formula & space group & functional & remark & atomic volume [Å3/atom] & experiment \\
\hline
Mg4Ge2SnSiN8 & P1 & LDA & - & 12 & - \\
Ga2InN3 & P-3m1 & PBEsol & - & 10 & - \\
Nb2SC MAX phase & P63/mmc & PET-MAD-S 1.6 (machine-learned potential) & - & 14 & - \\
orthorhombic BaO$_{3}$Zr & Imma & PBEsol & - & 15 & BaO3Zr (Pm-3m): volume 14.73 Å³/atom (diffraction) \\
bcc Fe & - & EAM (force field) & - & 12 & volume 11.78 Å³/atom (diffraction) \\
monoclinic GeO$_{8}$Si$_{2}$Sn & C2 & SevenNet-l3i5 (machine-learned potential) & - & 16 & - \\
tetragonal MgO$_{2}$Pb & P4mm & r2SCAN+rVV10 & - & 17 & - \\
In2AlGaTe4 & P3m1, #156 & rev-vdW-DF2 & - & 34 & - \\
rhombohedral In$_{2}$O$_{3}$ & - & PBEsol & - & 13 & volume 12.61 Å³/atom (diffraction) \\
tetragonal HfO$_{6}$Sr$_{2}$Ti & I4/m & LDA+U & - & 12 & - \\
InAl3As4 & I-42m & r2SCAN & - & 24 & - \\
cubic K & Im$\bar{3}$m & PBEsol & doubtful & 69 & volume 71.77 Å³/atom (66 K, diffraction) \\
PbCdSeTe & Cm & SevenNet-0 (machine-learned potential) & - & 29 & - \\
tetragonal Hf$_{2}$O$_{8}$TiZr & P$\bar{4}$2m & PBEsol & - & 11 & - \\
orthorhombic AlNbO$_{4}$ & Pbcn & r2SCAN & - & 10 & - \\
trigonal AuCuSn$_{2}$ & P$\bar{3}$m1 & PBEsol & - & 20 & - \\
In2Al2AsPSb2 & Pm & revPBE+D3(BJ) & - & 28 & - \\
monoclinic ordered Sb$_{2}$Se$_{1.5}$Te$_{1.5}$ & Pm & PET-OMAD-S+D3(BJ) (machine-learned potential) & - & 27 & - \\
monoclinic Pb$_{3}$S$_{5}$Sn$_{2}$ & C2/m & PBE & - & 26 & - \\
SnS2 & Fd-3m & PBEsol & - & 23 & - \\
trigonal As$_{3}$BrCl$_{2}$Zn$_{6}$ & P31m & PBEsol & - & 24 & - \\
triclinic Ge$_{2}$HfN$_{4}$O$_{2}$Si & P1 & PBE & - & 15 & - \\
alpha-quartz GeO$_{2}$ & - & PBEsol & - & 14 & volume 13.53 Å³/atom (diffraction) \\
monoclinic ordered Hf$_{0.5}$Ti$_{0.5}$H & Pm & PBE & - & 11 & - \\